Experimentally, LaP (Fm-3m) has a volume of 27.34 Å³/atom (diffraction). According to r2SCAN meta-GGA, rock salt LaP [Fm-3m] has an average volume per atom of 28 Å^3/atom.
In the lab, B6O (R-3m) shows a volume of 7.34 Å³/atom (diffraction). According to LAK, B6O [R-3m] has an average volume per atom of 7 Å^3/atom.
As measured, AlAs (F-43m) has a volume of 22.67 Å³/atom (diffraction). According to DFT (PBEsol), zinc blende AlAs [F-43m] has an average volume per atom of 23 Å^3/atom.
At the r2SCAN meta-GGA level, TiW2 [I4/mmm] shows an average volume per atom of 16 Å^3/atom.
According to PET-OMAD-S (machine-learned potential), TaSb2 [C2/m] has an average volume per atom of 22 Å^3/atom.
At the DFT (PBE) level, Ga3BAs4 [P-43m] shows an average volume per atom of 21 Å^3/atom.
According to PET-OMAD-S (machine-learned potential), AgPt [P4/mmm] has an average volume per atom of 16 Å^3/atom.
According to DFT (PBEsol), VZrC2 [R-3m] has an average volume per atom of 11 Å^3/atom.
At the MACE-MPA-0 (machine-learned potential) level, InAlO3 [R3m] (-1.2% equibiaxial strain in (0001)) shows an average volume per atom of 11 Å^3/atom.
At the r2SCAN meta-GGA level, Ti2RuCu [P4mm] shows an average volume per atom of 14 Å^3/atom.
Experimentally, SiO2 (P3121) has a volume of 12.55 Å³/atom (diffraction). According to PET-MAD-S 1.6 (machine-learned potential), alpha-quartz SiO2 [P3121] has an average volume per atom of 13 Å^3/atom.
When MoPt2 (Immm) is measured, the volume is 15.06 Å³/atom (diffraction). At the DFT (PBEsol) level, MoPt2 [Immm] shows an average volume per atom of 15 Å^3/atom.
According to DFT (PBE), Mg3InC [Pm-3m] has an average volume per atom of 19 Å^3/atom.
Experiment gives Li2O (Fm-3m) a volume of 8.18 Å³/atom (diffraction). At the DFT (PBE) level, Li2O [Fm-3m] shows an average volume per atom of 8 Å^3/atom.
According to optB86b-vdW, beta-LiAl [Fd-3m] has an average volume per atom of 16 Å^3/atom.
Experiment gives unstrained LaS (Fm-3m) a volume of 25.08 Å³/atom (diffraction). At the r2SCAN meta-GGA level, rock-salt LaS [Fm-3m] (+1% biaxial strain in the (001) plane) shows an average volume per atom of 26 Å^3/atom.
According to SCAN, GeSi3 [Fmm2] (+1% uniaxial strain along [100]) has an average volume per atom of 22 Å^3/atom.
In the lab, unstrained Li2Se (Fm-3m) shows a volume of 18.05 Å³/atom (diffraction). According to PET-MAD-S 1.6 (machine-learned potential), antifluorite Li2Se [Fm-3m] (-2% uniaxial strain along [111]) has an average volume per atom of 18 Å^3/atom.
At the DFT (PBEsol) level, MgCN2 [R-3m] shows an average volume per atom of 11 Å^3/atom.
According to DFT (PBEsol), HfTaN2 [P-6m2] has an average volume per atom of 11 Å^3/atom.
Measurements on La2O3 (Ia-3) find a volume of 18.62 Å³/atom (diffraction). At the DFT (PBEsol) level, hexagonal La2O3 [P-3m1] shows an average volume per atom of 16 Å^3/atom.
As measured, K2S (Fm-3m) has a volume of 33.65 Å³/atom (diffraction). According to DFT (PBEsol), K2S [Fm-3m] has an average volume per atom of 33 Å^3/atom.
At the DFT-LDA level, TaCu2Ga [Fm-3m] shows an average volume per atom of 13 Å^3/atom.
Measurements on ZrIr3 (Pm-3m) find a volume of 15.33 Å³/atom (diffraction). At the DFT (PBEsol) level, Cu3Au-type ZrIr3 shows an average volume per atom of 15 Å^3/atom.